First-principles data

| crystal | symmetry | case | observed | method | remark | result |
|---|---|---|---|---|---|---|
| CaLaGa4 | Imm2, #44 | - | - | PET-OMat-S (machine-learned potential) | doubtful: it relaxed to a cell whose proportions differ from the given one's by over 8%; without LO-TO splitting | highest zone-center phonon frequency 192 cm⁻¹ |
| HgSc2Se2Te2 | C2, #5 | cell parameters taken from HgGa2Se2Te2 | - | HSE06 | - | calculated smallest direct gap 2.142 eV |
| MgHf2C | P6_3/mmc, #194 | - | - | LDA | - | density of states within about 0.2 eV of the Fermi level 0.664 states/eV per atom |
| Be3CdSe2Te2 | Fmm2, #42 | - | - | PBEsol+D3(BJ) | - | mean electronic relative permittivity 7.361; long-wavelength refractive index (mean over directions) 2.713 |
| Mg3HgTe4 | Pm, #6 | cell parameters taken from Cd3HgTe4 | - | SevenNet-l3i5 (machine-learned potential) | without LO-TO splitting | highest zone-center phonon frequency 212 cm⁻¹ |
| Al2NP | R3m, #160 | - | - | rev-vdW-DF2 | without LO-TO splitting | highest zone-center phonon frequency 634 cm⁻¹ |
| TiMo2V | F-43m, #216 | - | - | MACE-MPA-0 (machine-learned potential) | - | lowest optical phonon at the zone centre (negative if imaginary) 195.1 cm⁻¹ |
| MgCdZnO3 | P3m1, #156 | - | - | PBEsol | - | formation energy -1.70 eV per atom |
| In3GaO6 | R3 | - | - | DD-RSH-CAM | - | calculated smallest direct gap 4.218 eV |
| Li2S | Pnma | -1% biaxial strain in the (100) plane | - | PET-OMat-S (machine-learned potential) | - | energy relative to the unstrained cell 0.843 meV/atom; mean in-plane stress, positive in tension -0.944 GPa |
| Cd3Pt4Hg | I4/mmm, #139 | - | - | HSE06 | - | volume 17.2 Å³ per atom |
| ScPdAgZn | F-43m, #216 | - | - | MACE-MPA-0 (machine-learned potential) | - | longitudinal speed of sound in a polycrystal 3.760 km/s; transverse speed of sound in a polycrystal 1.394 km/s; elastic Debye temperature 182.6 K |
| Cr4In | I4/m, #87 | - | - | PBEsol | - | volume 12.8 Å³ per atom |
| quartz (SiO2) | P3_221, #154 | uniaxially strained by +1.5% along [0001], zero transverse strain | unstrained SiO2 (P3121): band gap = 8.6 eV (XPS valence edge plus core-level electron energy loss onset) | HSE06 | - | calculated band gap 7.76 eV |
| LaCuSnS3 | P21/m | -1% biaxial strain in the (001) plane | - | r²SCAN | doubtful: it relaxed to a cell whose proportions differ from the given one's by over 8% | volume 24.6 Å³ per atom |
| MgZn3Se2Te2 | P3m1, #156 | -2.4% (0001) biaxial strain | - | r²SCAN | without LO-TO splitting | highest zone-center phonon frequency 318 cm⁻¹ |
| ZrAuGa | P63mc | - | - | HSE06 | - | lowest optical phonon at the zone centre (negative if imaginary) 82.87 cm⁻¹ |
| MgYAlGe2 | P3m1 | - | - | r2SCAN+SOC | - | formation energy -0.59 eV per atom |
| Ba2ZrTiN4 | P4mm | +2.4% biaxial strain in the (001) plane, other dimensions held | - | PBEsol | - | lowest optical phonon at the zone centre (negative if imaginary) 70.30 cm⁻¹ |
| Cr2PdNi3P3 | Amm2 | - | - | TPSS | - | density of states within about 0.4 eV of the Fermi level 0.629 states/eV per atom; spin polarisation near the Fermi level 4.36 %; largest spin moment on one atom 2.429 μB |
| Y6ZnAg | I4/mmm, #139 | - | - | LDA | - | formation energy -0.15 eV per atom |
| Zn2SiO4 phase III | - | - | Zn2SiO4 (R-3): volume = 12.42 Å³/atom (diffraction) | HSE06 | - | volume 12.6 Å³ per atom |
| CuGaC4N4 | P-43m, #215 | uniaxial strain ε = +0.75% along [111] | - | PBEsol | - | static dielectric constant 3.4 |
| TeSe2 | C2/m, #12 | uniaxial strain ε = +1% along [001] | - | optPBE-vdW | - | volume 29.1 Å³ per atom |
| Ga2AlTe3 | C2/m | +2.4% uniaxial strain along [010] | - | PET-OMat-S+D3(BJ) (machine-learned potential) | without LO-TO splitting | highest zone-center phonon frequency 366 cm⁻¹ |
| CaPd2Ga3 | P6/mmm, #191 | - | - | HSE06 | - | volume 17.9 Å³ per atom |
| SrLaO4 | Cm, #8 | +2.25% (100) biaxial strain | - | r²SCAN | - | volume 16.5 Å³ per atom |
| Heusler TiCu2Al | - | (110)-plane biaxial strain: +2%, cell clamped out of plane | - | EAM (force field) | - | energy relative to the unstrained cell 5.089 meV/atom; mean in-plane stress, positive in tension 2.749 GPa |
| Hf2ZrMoN4 | Pmmm, #47 | - | - | r²SCAN | - | volume 11.4 Å³ per atom |
| PtAgCu2 | Cmmm, #65 | - | - | optB88-vdW | - | formation energy -0.06 eV per atom |
| Ba2ZnO2Br2 | C2/m, #12 | - | - | rVV10 | - | mean electron effective mass 0.37 electron masses |
| NbSe | P63/mmc | on the lattice of NbS | - | PBEsol | - | lowest optical phonon at the zone centre (negative if imaginary) 187.9 cm⁻¹ |